Computed values

Within DFT-r2SCAN, D022 TaAl3 (I4/mmm) (+1.5% shear strain between [100] and [001]) is found to have a minimum optical phonon frequency ω_min at the Γ point (imaginary modes negative) of 164.8 cm⁻¹.
Within DFT-r2SCAN, BaAl2O4 (Ama2) (+2% biaxial strain in the (001) plane, other dimensions held) is found to have a minimum optical phonon frequency ω_min at the Γ point (imaginary modes negative) of 30.92 cm⁻¹, a relative permittivity εr (electronic contribution, averaged over directions) of 2.843 and a long-wavelength refractive index n∞ averaged over polarisation directions of 1.686. When unstrained BaAl2O4 (P63) is measured, the refractive index is 1.683 (at 589 nm).
Within DFT (LDA), CuAlBr4 (I-4) (on the lattice of CuAlCl4) is found to have a minimum optical phonon frequency ω_min at the Γ point (imaginary modes negative) of 69.90 cm⁻¹.
Within DFT-PBEsol, Au4Cu (I4/mmm) is found to have a minimum optical phonon frequency ω_min at the Γ point (imaginary modes negative) of 54.32 cm⁻¹, a ρab (phonon-limited, 300 K) of 2.746 uOhm cm, a phonon contribution to the c-axis resistivity at 300 K of 3.144 uOhm cm, a total EPC strength λ of 0.179 and an electronic mean free path ℓ at 300 K of 31.54 nm.
O3-NaCoO2 (R-3m) (+2% biaxial strain in the (0001) plane) was studied in DFT-PBEsol, where its minimum optical phonon frequency ω_min at the Γ point (imaginary modes negative) equals 193.0 cm⁻¹, its average κL at 300 K equals 30.36 W/(m·K), its κL perpendicular to c at 300 K equals 39.86 W/(m·K), its c-axis lattice thermal conductivity at 300 K equals 11.36 W/(m·K) and its isotropic average of the lattice thermal conductivity tensor at 300 K in the absence of isotopic disorder equals 30.38 W/(m·K). Experiment gives unstrained NaCoO2 (R-3m) a thermal conductivity of 37 W/(m K) (in the basal plane, 300 K).
Within GFN1-xTB (tight binding), Ga3P2As (I-4m2) (-3% biaxial strain in the (001) plane) is found to have a minimum optical phonon frequency ω_min at the Γ point (imaginary modes negative) of 66.65 cm⁻¹.
Within DFT-HSE06, HgSiF6 (R-3) is found to have a minimum optical phonon frequency ω_min at the Γ point (imaginary modes negative) of 91.14 cm⁻¹.
PtSi2Zr (R-3m) was studied in DFT-r2SCAN, where its minimum optical phonon frequency ω_min at the Γ point (imaginary modes negative) equals 127.8 cm⁻¹, its ρab (phonon-limited, 300 K) equals 24.24 uOhm cm, its phonon contribution to the c-axis resistivity at 300 K equals 17.83 uOhm cm, its total EPC strength λ equals 0.254 and its electronic mean free path ℓ at 300 K equals 13.80 nm.
Within PET-MAD-S 1.6 (machine-learned potential), Rb2AsCl5 (I4mm) is found to have a minimum optical phonon frequency ω_min at the Γ point (imaginary modes negative) of 46.95 cm⁻¹.
Mg4AlSn (P4/mmm) was studied in vdW-DF2, where its minimum optical phonon frequency ω_min at the Γ point (imaginary modes negative) equals 84.95 cm⁻¹.
Within DFT-PBEsol, BaO (P6_3/mmc) is found to have a minimum optical phonon frequency ω_min at the Γ point (imaginary modes negative) of 78.20 cm⁻¹.
Within DFT-PBEsol, SrHfP2O8 (P-3) is found to have a minimum optical phonon frequency ω_min at the Γ point (imaginary modes negative) of -52.27 cm⁻¹, a relative permittivity εr (electronic contribution, averaged over directions) of 3.114, a long-wavelength refractive index n∞ averaged over polarisation directions of 1.765 and an extraordinary minus ordinary refractive index of 0.000.
CeFe2Si2 (I4/mmm) was studied in DFT-HSE06, where its minimum optical phonon frequency ω_min at the Γ point (imaginary modes negative) equals 131.8 cm⁻¹.
Cu2GaO4Sc (P-3m1) was studied in DFT-r2SCAN, where its minimum optical phonon frequency ω_min at the Γ point (imaginary modes negative) equals 50.67 cm⁻¹, its average κL at 300 K equals 18.11 W/(m·K), its κL perpendicular to c at 300 K equals 14.51 W/(m·K), its c-axis lattice thermal conductivity at 300 K equals 25.32 W/(m·K) and its isotropic average of the lattice thermal conductivity tensor at 300 K in the absence of isotopic disorder equals 18.43 W/(m·K).
Within SevenNet-0 (machine-learned potential), MoNb2V (Fm-3m) is found to have a minimum optical phonon frequency ω_min at the Γ point (imaginary modes negative) of 51.22 cm⁻¹.
kesterite Cu2S4SnZn (uniaxially strained by +3% along [001], zero transverse strain) was studied in SevenNet-l3i5 (machine-learned potential), where its minimum optical phonon frequency ω_min at the Γ point (imaginary modes negative) equals 70.40 cm⁻¹.